Simulation summary

LiRuIF5 [P-1, triclinic]
functional: r2SCAN+rVV10
volume: 15.8 A^3/atom

CoFeO(PO4) [C2/c, monoclinic]
functional: r2SCAN+U
volume: 11.1 A^3/atom
measured: CoFeO(PO4) (Pnma): volume = 10.90 Å³/atom (diffraction)

Ti6PtGe (titanium platinum germanide) [Pm-3, cubic]
functional: PBEsol
volume: 15.4 A^3/atom

Ra2CuTeO6 [I4/mmm, tetragonal]
functional: r2SCAN
volume: 14.4 A^3/atom

LiBe2BC2 [I4/mmm, tetragonal]
functional: r2SCAN
volume: 8.3 A^3/atom

Li2CaZrF8 [I-4]
functional: HSE06
volume: 11.5 A^3/atom

S3O4F6 [P1, triclinic]
functional: r2SCAN+D4
volume: 14.8 A^3/atom

MnSe [P-43m]
functional: r2SCAN
volume: 28.1 A^3/atom
measured: MnSe (P63mc): volume = 24.70 Å³/atom (diffraction)

LiVMoF6 (lithium vanadium molybdenum fluoride) [P42nm, tetragonal]
functional: r2SCAN+rVV10
volume: 11.3 A^3/atom

Y2ZnFeO6 (yttrium zinc iron oxide) [P21/c, monoclinic]
functional: r2SCAN+U
volume: 11.2 A^3/atom

KCu2(SO4)2(OH)2 [C2/m, monoclinic]
functional: r2SCAN
volume: 11.4 A^3/atom

Ba2ScOsO6 (barium scandium osmium oxide) [R-3m, rhombohedral]
functional: r2SCAN
volume: 13.7 A^3/atom

RbAlSn2Te6 (rubidium aluminum tin telluride) [P1, triclinic]
functional: r2SCAN+rVV10
volume: 37.6 A^3/atom

LiAl(CO3)2 [R-3, rhombohedral]
functional: r2SCAN
volume: 8.7 A^3/atom

NaFeO2 (sodium iron oxide) [I-42d, tetragonal]
functional: r2SCAN+U
volume: 13.4 A^3/atom
measured: NaFeO2 (Pna21): volume = 13.60 Å³/atom (diffraction)

SrTiF6 (strontium titanium fluoride) [Fm-3m, cubic]
functional: PBE0
volume: 19.7 A^3/atom